With MS0, we obtain for the lanthanum copper selenide LaCuSe2 (Pmma) an average volume per atom of 27.5 Å³/atom. Experiment gives LaCuSe2 (P21/c) a volume of 23.06 Å³/atom (diffraction).
With PBEsol, we obtain for ordered MoGe0.5Sn0.5 (R-3m) an average volume per atom of 21.5 Å³/atom.
With PET-OMat-S (machine-learned potential), we obtain for MgZrRuCu (P4mm) an average volume per atom of 16.8 Å³/atom.
With PBEsol, we obtain for ordered Mg0.8Zn0.2S (R3m) an average volume per atom of 21.9 Å³/atom.
With r2SCAN+D4, we obtain for the calcium zinc silicide CaZnSi (Cmcm) an average volume per atom of 20.8 Å³/atom.
Calculations on intermetallic Ti3Nb3W2Al4 (I4/mmm) with TPSS yield an average volume per atom of 16.3 Å³/atom.
With PET-OMat-S (machine-learned potential), we obtain for MoPdGeSi (Pmn21) (remark: doubtful: it relaxed to a cell whose proportions differ from the given one's by over 8%) an average volume per atom of 15.7 Å³/atom.
Calculations on AgGa2AsTe2 (I-4m2) with HSE06 yield an average volume per atom of 28.0 Å³/atom.